First-principles data

Neutral Bi_Te (site 2 of 9) in monoclinic BiSbTe3 in Cm (40-atom cell, from the pure elements) was studied in r²SCAN+D4 (remark: doubtful: it includes the strain energy of another functional's geometry), where its energy of formation equals 1.17 eV.

alpha-molybdenum diboride was studied in PBEsol, where its volume per atom equals 8.6 A^3/atom. Measurements on MoB2 (P6/mmm) find a volume of 8.14 Å³/atom (diffraction).